Calculated properties

When Cd5SSe3Te (R3m) is calculated with PET-MAD-S 1.6 (machine-learned potential) (remark: without LO-TO splitting), the highest-frequency Γ mode without LO–TO splitting is 272 cm^-1. We ran DFT-r2SCAN on Cs2KLaCl6 (Fm-3m) (remark: without LO-TO splitting) and found that its highest-frequency Γ mode without LO–TO splitting is 276 cm^-1. When Cs₂ScAlTe₄ (C2) is calculated with DFT-r2SCAN (remark: without LO-TO splitting), the highest-frequency Γ mode without LO–TO splitting is 339 cm^-1. When Mg₃AlN₃ (P4/mmm) is calculated with DFT-HSE06 (remark: without LO-TO splitting), the highest-frequency Γ mode without LO–TO splitting is 1019 cm^-1. When BiSI (C2/m) is calculated with rev-vdW-DF2 (remark: without LO-TO splitting), the highest-frequency Γ mode without LO–TO splitting is 265 cm^-1. When BiSI (orthorhombic paraelectric, Pnma) is measured, the highest zone-centre phonon is 285 cm⁻¹ (film, Raman). When GaAlB₂P₄ (Amm2) is calculated with SevenNet-l3i5 (machine-learned potential) (remark: without LO-TO splitting), the highest-frequency Γ mode without LO–TO splitting is 726 cm^-1. We ran DFT-r2SCAN on Ru₂Cu (P6̄m2) (keeping the Ru₂Rh lattice) (remark: without LO-TO splitting) and found that its highest-frequency Γ mode without LO–TO splitting is 271 cm^-1. When rutile TiO2 (P42/mnm) is calculated with PET-OMAD-S (machine-learned potential) (remark: without LO-TO splitting), the highest-frequency Γ mode without LO–TO splitting is 779 cm^-1. In the lab, it shows a highest zone-centre phonon of 828 cm⁻¹ (300 K, polarised Raman). We ran PET-OMAD-S (machine-learned potential) on ordered Si₀.₅Sn₀.₅ (Pmma) (remark: without LO-TO splitting) and found that its highest-frequency Γ mode without LO–TO splitting is 420 cm^-1. We ran DFT (LDA) on AlB2-type ScB₂ (P6/mmm) ((0001) biaxial strain, ε∥ = +1.6%, ε⊥ = 0) (remark: without LO-TO splitting) and found that its highest-frequency Γ mode without LO–TO splitting is 736 cm^-1. We ran DFT-PBEsol on TiFe₂Co₂Au (Imm2) (+2% biaxial strain parallel to (001)) (remark: doubtful; without LO-TO splitting) and found that its highest-frequency Γ mode without LO–TO splitting is 345 cm^-1. We ran DFT-PBEsol on Hf₄RhAu (P4/mmm) (remark: without LO-TO splitting) and found that its highest-frequency Γ mode without LO–TO splitting is 172 cm^-1. We ran DFT-HSE06 on RhPdZnAl (P4mm) (remark: without LO-TO splitting) and found that its highest-frequency Γ mode without LO–TO splitting is 335 cm^-1. When LiInS₂ (P4̄m2) is calculated with DFT-r2SCAN (remark: without LO-TO splitting), the highest-frequency Γ mode without LO–TO splitting is 369 cm^-1. In experiments on LiInS2 (Pna21), the highest zone-centre phonon is 400.4 cm⁻¹ (single crystal, polarized infrared reflectivity fit). We ran PET-OMat-S (machine-learned potential) on Ti₄Fe (I4/m) (12 GPa) (remark: without LO-TO splitting) and found that its highest-frequency Γ mode without LO–TO splitting is 312 cm^-1. We ran PET-MAD-S 1.6 (machine-learned potential) on ZnMoN2 (P63mc) (+3% biaxial strain in the (10-10) plane) (remark: without LO-TO splitting) and found that its highest-frequency Γ mode without LO–TO splitting is 775 cm^-1. We ran DFT-r2SCAN on TlPd₅As (P4/mmm) (keeping the CdPd₅As lattice) (remark: without LO-TO splitting) and found that its highest-frequency Γ mode without LO–TO splitting is 239 cm^-1. We ran PET-OMAD-S (machine-learned potential) on Ag₃Al (P6̄m2) (remark: without LO-TO splitting) and found that its highest-frequency Γ mode without LO–TO splitting is 270 cm^-1. When LaSc₂Ga₃ (P4/mmm) (+0.8% biaxial strain parallel to (001)) is calculated with DFT-HSE06 (remark: without LO-TO splitting), the highest-frequency Γ mode without LO–TO splitting is 228 cm^-1. When K₂LaYO₄ (P2/m) is calculated with vdW-DF3-opt2 (remark: without LO-TO splitting), the highest-frequency Γ mode without LO–TO splitting is 479 cm^-1. We ran PET-OMat-S (machine-learned potential) on Pt₅AlSi (P4/mmm) (remark: without LO-TO splitting) and found that its highest-frequency Γ mode without LO–TO splitting is 361 cm^-1. We ran DFT-HSE06 on Sr2NiCuSb2 (P-6m2) (-2.4% biaxial strain in the (0001) plane) (remark: without LO-TO splitting) and found that its highest-frequency Γ mode without LO–TO splitting is 233 cm^-1. We ran DFT (LDA) on CsCl-type KH (Pm-3m) (+2.4% biaxial strain in the (001) plane) (remark: without LO-TO splitting) and found that its highest-frequency Γ mode without LO–TO splitting is 443 cm^-1. We ran DFT-r2SCAN on beta-Al2TiO5 (Cmcm) (-0.75% biaxial strain in the (100) plane) (remark: without LO-TO splitting) and found that its highest-frequency Γ mode without LO–TO splitting is 909 cm^-1.